crystal, space group, functional, result, experimental value
RbPbF3, Pmmn, r²SCAN, formation energy -2.66 eV/atom, -
MgCdSiS4, I-4, r²SCAN, formation energy -1.01 eV/atom, -
BaSO4 (barium sulfate), Pnma, r²SCAN, total magnetic moment per atom 0.00 μB/atom, -
KBe2AlF8, C2/m, HSE06, calculated bandgap 9.58 eV, -
BiCuO2, P2_1/m, PBE, formation energy -0.88 eV/atom, -
ZrGeTe, P4/nmm, optB86b-vdW, calculated bandgap 0.00 eV, "band gap 0 eV (tetragonal ZrSiS-type (PbFCl-type), metallic, no gap)"
Rb3Sr2Gd3O8, R-3m, PBE, "largest atomic magnetic moment 6.81 Bohr magnetons; spontaneous magnetization 0.29 T; lowest energy among non-FM spin configurations, referenced to FM -4 meV per magnetic atom", -
CaMn4Zn4Ge4, Imm2, r²SCAN, V/N 16.1 Å³ per atom, -